{"compound": "tetragonal ZnTl2Se4", "space_group": "I-42m, tetragonal", "method": "PBEsol", "computed energy gap [eV]": 0.00}
{"compound": "ZnMoO4", "space_group": "P21/c", "system": "-0.5% biaxial strain in the (001) plane", "method": "PBEsol", "remark": "doubtful: the cell may not be fully relaxed", "volume [A^3/atom]": 26.0, "measured": "unstrained ZnMoO4 (P-1): volume 14.27 Å³/atom (diffraction)"}
{"compound": "tetragonal NiCoS2", "space_group": "P-4m2, tetragonal", "system": "+1% uniaxial strain along [100]", "method": "mBEEF", "DOS within ~0.4 eV of EF [states/eV per atom]": 0.673, "spin polarization around the Fermi energy [%]": 7.72, "maximum spin magnetic moment on a single atom [μ_B]": 1.961}
{"compound": "trigonal Hf3SnSe5Te3", "space_group": "P3m1, trigonal", "method": "HSE06", "computed energy gap [eV]": 0.00}